Simulation summary

## WMo2 [Fmmm, No. 69], ε_[001] = +2%, uniaxial
PBEsol results
a-axis length: 3.127 Å
lattice parameter b: 4.402 Å
lattice parameter c: 13.60 Å
calculated density: 13.33 g/cm³
mean nearest-neighbour distance: 2.700 Å
shortest bond length from W to its first coordination sphere: 2.700 Å

## Ga2AlAs3 [Imm2], -0.8% biaxial strain in the (001) plane
PBEsol results
a-axis length: 3.995 Å
lattice parameter b: 11.97 Å
lattice parameter c: 5.724 Å
calculated density: 4.745 g/cm³
mean nearest-neighbour distance: 2.454 Å
shortest bond length from Al to its first coordination sphere: 2.452 Å

## Cs2RbBiF6 [Fm-3m, No. 225]
r2SCAN results
a-axis length: 9.810 Å
calculated density: 4.744 g/cm³
mean nearest-neighbour distance: 2.539 Å
shortest bond length from Cs to its first coordination sphere: 3.474 Å
distance from cesium to the furthest atom in its first coordination sphere: 3.474 Å
experiment: a = 9.72 Å (diffraction)

## ordered Na0.75Li0.25Mn2O4 [Pm, No. 6]
PBE+U results
a-axis length: 8.959 Å
lattice parameter b: 2.904 Å
lattice parameter c: 11.28 Å
lattice angle β of the conventional cell: 90.10 deg

## lead ferrotantalate [P4/mmm, No. 123], (001)-plane biaxial strain: +2.4%
PBEsol results
remark: not the ground state
a-axis length: 4.038 Å
lattice parameter c: 7.796 Å
calculated density: 9.762 g/cm³
mean nearest-neighbour distance: 2.112 Å
shortest bond length from Pb to its first coordination sphere: 2.630 Å
distance from lead to the furthest atom in its first coordination sphere: 2.996 Å

## ordered Ga0.25Al0.75N [P-43m, No. 215]
LDA results
a-axis length: 4.362 Å
calculated density: 4.135 g/cm³
mean nearest-neighbour distance: 1.883 Å

## ordered Hg0.25Zn0.75S [P3m1, No. 156], (0001)-plane biaxial strain: -0.75%
PBE results
a-axis length: 3.898 Å
lattice parameter c: 13.09 Å
calculated density: 5.061 g/cm³
mean nearest-neighbour distance: 2.378 Å
shortest bond length from Hg to its first coordination sphere: 2.540 Å
distance from mercury to the furthest atom in its first coordination sphere: 2.541 Å

## KLaHf2O6 [Amm2], at 8 GPa, started as Cm
PBEsol results
a-axis length: 8.128 Å
lattice parameter b: 5.663 Å
lattice parameter c: 5.664 Å
calculated density: 8.039 g/cm³
mean nearest-neighbour distance: 2.163 Å
shortest interatomic distance involving Hf: 2.005 Å